Calculated properties

Rb4GaI5 in I4 was studied in r2SCAN meta-GGA, where its volume equals 48 Å^3/atom.

Within r2SCAN+D3(BJ), AsO2 in Pnma is found to have a volume of 13 Å^3/atom. When it is measured, the volume is 13.63 Å³/atom (diffraction).

Within PET-OMat-S (machine-learned potential), Li3PSe4 in Pmn21 is found to have a volume of 24 Å^3/atom.

Within DFT (PBEsol), Ta3W5 in R32 is found to have a volume of 17 Å^3/atom.

Within DFT (PBEsol), CaAuCuGe2 in I-4m2 is found to have a volume of 19 Å^3/atom.

CaNbO3 in R-3m was studied in MACE-MPA-0 (machine-learned potential), where its volume equals 13 Å^3/atom.

ordered BiAl0.25Ga0.75O3 in P2 was studied in DFT (PBEsol), where its volume equals 14 Å^3/atom.

HfPtSi in Pnma was studied in r2SCAN+SOC, where its volume equals 16 Å^3/atom. Experimentally, it has a volume of 15.91 Å³/atom (diffraction).

BaMg2AgSi in Fmm2 was studied in DFT (PBEsol), where its volume equals 24 Å^3/atom.

Within r2SCAN+SOC, Ba5Ag in P4/mmm is found to have a volume of 55 Å^3/atom.

Mg3TiNi4 in P4/mmm was studied in r2SCAN meta-GGA, where its volume equals 14 Å^3/atom.

Within PET-OMAD-S (machine-learned potential), Cu2HgGeSSe3 in Cm is found to have a volume of 22 Å^3/atom.

Within optPBE-vdW, YLu3Si4 in Cm is found to have a volume of 21 Å^3/atom.

Within PET-OMAD-S (machine-learned potential), Cu4Si in I4/m is found to have a volume of 11 Å^3/atom.

Within PET-OMat-S (machine-learned potential), HfPtCd in P2_1/m is found to have a volume of 19 Å^3/atom.

Cu3Au3In2 in Pmmm was studied in PET-OMAD-S (machine-learned potential), where its volume equals 16 Å^3/atom.

Within PET-OMAD-S (machine-learned potential), Pb2GeSe4 in Ama2 is found to have a volume of 27 Å^3/atom.

Within r2SCAN meta-GGA, Y3Au2Ga in P4/mmm is found to have a volume of 23 Å^3/atom.

Within MACE-MPA-0 (machine-learned potential), Nb6Ta3Mo2Ti in Immm is found to have a volume of 18 Å^3/atom.

Within MACE-MPA-0 (machine-learned potential), K8Au4P2BiSb in Imm2 is found to have a volume of 33 Å^3/atom.

Ca2V3O8 in C2/m was studied in r2SCAN meta-GGA, where its volume equals 12 Å^3/atom.

LaUAs2 in P4/mmm was studied in DFT (PBEsol), where its volume equals 26 Å^3/atom.

LiSnS2 in R-3m was studied in DFT (PBEsol), where its volume equals 19 Å^3/atom.

Within rev-vdW-DF2, ZrOTe in P4/nmm is found to have a volume of 20 Å^3/atom.

Zr4NiBi2 in I4/mcm was studied in MACE-MPA-0 (machine-learned potential), where its volume equals 23 Å^3/atom.

LuAuSi in P-6m2 was studied in DFT (PBEsol), where its volume equals 19 Å^3/atom. Experimentally, LuAuSi (P-6m2) has a volume of 18.79 Å³/atom (diffraction).

La2Ru3Ni in R-3m was studied in N12, where its volume equals 18 Å^3/atom.

Within r2SCAN meta-GGA, CaPdZnGa in R3m is found to have a volume of 21 Å^3/atom.

ordered Cd0.6Zn0.4S in Imm2 was studied in HSE06 hybrid DFT, where its volume equals 23 Å^3/atom.

Within r2SCAN meta-GGA, Ba2UMnS4O2 in I4/mmm is found to have a volume of 22 Å^3/atom.

Ge6TeSeS4 in Cm was studied in rev-vdW-DF2, where its volume equals 23 Å^3/atom.

NaZnCdInS4 in Cm was studied in MACE-MPA-0 (machine-learned potential), where its volume equals 25 Å^3/atom.